DFT results

Compound, Space group, System, Method, Remark, Effective mass of electrons [m₀], experiment
C₆H₁₃ClN₂, Cmc2₁, P = 3 GPa, TASK, -, 1.25, -
W₃Se₅Te, Cm, -, GFN1-xTB (tight binding), doubtful: it relaxed to a cell whose proportions differ from the given one's by over 8%, 0.49, -
MgScAlHfO₆, R3, -, PBEsol, -, 1.80, -
Zn3InAlS6, R3, -, HSE06, -, 0.25, -
GaAlBAs₃, Cm, -, LDA, -, 0.33, -
C6H11F6N2P, P21/c, at 2 GPa, rVV10, doubtful: two programs disagree under rVV10, 3.54, -
CaCu₂Se₂, P3̄m1, -, PBEsol, -, 0.10, -
tetragonal BiOBr, -, biaxially strained by -1.5% in the (001) plane, mTASK, -, 0.38, -
PbSiO₃, Amm2, -, PBEsol, -, 0.22, -
LaYCu₂O₄, P3̄m1, -, PBEsol, -, 0.85, -
CH₆BF₄N₃, R3m, P = 4 GPa, HISS, -, 1.83, -
alpha-O, -, biaxially strained by -4.5% in the (100) plane, HSE06+D3(BJ), -, 1.79, -
Mg₂PbHg₄Se₇, R3m, -, r²SCAN, doubtful: the gap is so narrow that the bands may be inverted, 0.06, -
Ba₅P₂OSe, P4/mmm, -, MS1, -, 0.37, -
Zn₂Cd₃S₃Se₂, R3m, -, r²SCAN, -, 0.14, -
4H-GeC, P6₃mc, [0001] axis strained uniaxially by -4.5%, LDA, -, 0.34, -
SrY₂Te₄, P2/m, -, LDA, -, 0.36, -
LiC2S2, C2/m, -, BLYP+D3, -, 0.52, -
ScGa₅B₂N₈, P3m1, lattice parameters set to ScAl₅B₂N₈ values, r²SCAN, -, 0.80, -
C5H13N3O3, P-1, "+2% biaxial strain in the (001) plane, other dimensions held", r2SCAN+D3(BJ), "doubtful: a control may not isolate what it is meant to, or may not be quite as described", 7.36, -
ScInO₃, P6₃/mmc, -, PBEsol, -, 0.29, -
Pd₃V₂S₈, P3̄m1, -, r2SCAN+SOC, -, 0.88, -
AuH4WNTe4, I-4, -, rev-vdW-DF2, doubtful: two programs disagree under rev-vdW-DF2, 1.06, -
C12H10Cl2HgN2O4, P-1, at 0.5 GPa, HSE12, -, 4.13, -
C₄H₄Cl₂HgN₂O, P2₁/c, P = 6 GPa, rVV10, doubtful: two programs disagree under rVV10, 1.39, -
MgCN₂, R3̄m, [0001] axis strained uniaxially by -1%, vdW-DF-cx, -, 0.95, -
C₂₂H₃₂Se₄, P1̄, lattice parameters set to C₂₂H₃₂S₄ values, rVV10, doubtful, 3.55, -
Sr₂NbIrO₆, Fm3̄m, -, HSE06, doubtful, 0.37, -
VSeSN₃Cl₂, P1̄, -, rev-vdW-DF2, doubtful, 3.96, -
MgZnSn₂P₄O₁₆, C2/m, biaxially strained by +1.5% in the (001) plane, PBEsol, -, 0.47, -
Ca₅MgTe₅S, Cm, "+1.5% equibiaxial strain in (100), other strain components zero", HSE06, doubtful, 0.37, -
Bi₂O₂Se, I4/mmm, [100] axis strained uniaxially by +0.75%, LAK, doubtful: the result may have an error that comes from the set-up or the analysis, 0.19, "unstrained Bi2O2Se (tetragonal anti-ThCr2Si2 type, I4/mmm): electron mass 0.17 m_e (single crystal, in the basal plane, Shubnikov-de Haas)"